Simulation summary

Formula; Space group; Functional; Volume per atom [A^3/atom]; measured
Zr11Sb18; I-42d, tetragonal; r²SCAN; 24.2; volume 23.73 Å³/atom (293 K, diffraction)
Cs2NpTe3; Cmcm, orthorhombic; r2SCAN+rVV10; 46.8; -
Ni2TiIn; Fm-3m, cubic; r²SCAN; 13.9; -
Sc2MgPd4Zn; R-3m; r²SCAN; 16.3; -
PuFeGeH2; Cmcm; r²SCAN; 12.1; -
Sr4N2I; R-3m, rhombohedral; r2SCAN+rVV10; 28.0; -
BaBi2S4; Cmcm, orthorhombic; r2SCAN+rVV10; 27.2; -
Cu9Au2Ge; P4/mmm; r²SCAN; 12.8; -
AuSnSe2; R-3m, rhombohedral; r2SCAN+rVV10; 29.0; -
K4Cu3F10; I4/mmm, tetragonal; r²SCAN; 13.8; -
C10H12F2O2S; P21, monoclinic; r2SCAN+rVV10; 9.2; -
SrPdBN; P4/nmm; r²SCAN; 14.8; -
NaAgMnI4; I-4; r2SCAN+U+rVV10; 38.4; -
Hf3Ti3In2; Immm; r²SCAN; 20.3; -
HfZrPtCu; Amm2, orthorhombic; r²SCAN; 18.2; -
Tl2HfI2Br4; C2/m, monoclinic; r2SCAN+rVV10; 34.2; -